Simulation summary

With rev-vdW-DF2, we obtain for Ta2CdC [No. 194] an atomic volume of 15.4 Å3/atom. Calculations on L12 Ag3In with DFT (PBEsol) yield a frequency of the lowest Γ-point optical mode (negative values denote imaginary frequencies) of 97.31 cm⁻¹, an electron-phonon coupling parameter of 0.305 and an electronic MFP λ_e (T = 300 K) of 18.47 nm. Calculations on Se2S [No. 5] (biaxially strained by +1% in the (010) plane, cell otherwise fixed) with rVV10 (remark: doubtful: it relaxed to a cell whose proportions differ from the given one's by over 8%) yield an E_strain of 1.296 meV atom⁻¹ and a ⟨σ_∥⟩ (tension positive) of 0.790 GPa. With DFT (PBEsol), we obtain for BaCd2F6 [No. 71] an atomic volume of 15.0 Å3/atom. Calculations on MnPd2PtO6 [No. 65] (ε_biax = -0.75% in the (001) plane) with WC yield an average DOS within approximately ±0.2 eV of the Fermi level of 0.403 states/eV per atom, a spin polarization near the Fermi level of -21.02 % and a highest spin moment of any atom of 4.120 μB. Calculations on Pd7In [No. 139] with HSE06 hybrid DFT yield an average DOS within approximately ±0.2 eV of the Fermi level of 0.782 states/eV per atom. With PET-OMat-S (machine-learned potential), we obtain for ordered Ba2Zn0.5Cd0.5 [No. 65] (ε_biax = -4.5% in the (001) plane) an E_strain of 18.55 meV atom⁻¹ and a ⟨σ_∥⟩ (tension positive) of -1.533 GPa. Calculations on Fr2CuCl5 [No. 123] with r2SCAN meta-GGA yield a magnetic moment per atom of 0.15 μB/atom. Calculations on YAgSeS [P3m1] (+0.5% biaxial strain in the (0001) plane) with r2SCANh yield a calculated bandgap energy of 2.78 eV. Calculations on Zr3Mg [No. 47] (lattice fixed to that of Zr3Zn) with DFT (PBEsol) yield a ⟨d_NN⟩ of 2.975 Å and an average distance from the Mg site to its 12 nearest neighbors of 3.056 Å. With HSE06 hybrid DFT, we obtain for ordered Cd0.6Hg0.4S [No. 160] a calculated E_g (direct) of 1.145 eV. With DFT (PBEsol), we obtain for half-Heusler TiCoAs (at 4 GPa) a calculated E_g (direct) of 2.144 eV. With HSE06 hybrid DFT, we obtain for TiCu4Al3 [No. 139] (remark: doubtful: it relaxed to a cell whose proportions differ from the given one's by over 8%) an atomic volume of 13.5 Å3/atom. Calculations on Y2ZnAlC [No. 123] with DFT (PBEsol) yield an average DOS within approximately ±0.2 eV of the Fermi level of 0.647 states/eV per atom, a G_VRH of 64.88 GPa, a modulus of elasticity (Hill average) of 158.4 GPa, an elastic modulus C11 of 198.8 GPa, an elastic modulus C12 of 25.05 GPa and an elastic modulus C13 of 50.68 GPa. With DFT-LDA, we obtain for Sc2Ge [P63/mmc] an atomic volume of 18.4 Å3/atom. With r2SCAN meta-GGA, we obtain for LuTaO4 [P2/c] (+2.4% uniaxial strain along [010]) an E_strain of 1.330 meV atom⁻¹ and a stress along the uniaxial loading direction (positive for tension) of 1.107 GPa. With GLLB-SC, we obtain for chalcopyrite MgSiN2 (ε_biax = +1% in the (001) plane) a calculated bandgap energy of 6.56 eV. As measured, unstrained MgSiN2 (wurtzite-type superstructure, orthorhombic, Pna21) has a band gap of 5.6 eV (powder, X-ray absorption and emission spectroscopy). Calculations on Cu2MnTiS2Se2 [Fmm2] with MS0 (remark: not the ground state) yield a magnetic moment per atom of 0.62 μB/atom. Calculations on Ti2CoIr3 [No. 166] with AM05 yield a calculated bandgap energy of 0.00 eV. Calculations on HfPt6Ga [No. 123] with HSE06 hybrid DFT yield an average DOS within approximately ±0.2 eV of the Fermi level of 0.408 states/eV per atom. With DFT (PBEsol), we obtain for HfNi2Cu [No. 119] (remark: doubtful) an ω_p ∥ c of 3.432 eV. With HSE06 hybrid DFT, we obtain for KNaZnTe2 [No. 119] a calculated E_g (direct) of 1.876 eV. With DFT (PBEsol), we obtain for SiC3O8 [No. 5] an atomic volume of 8.7 Å3/atom. Calculations on FeS [No. 129] ([100] axis strained by +2%, remaining dimensions unchanged) with HSE06+D3(BJ) (remark: without LO-TO splitting) yield a highest optical phonon frequency at Γ of 454 cm⁻¹.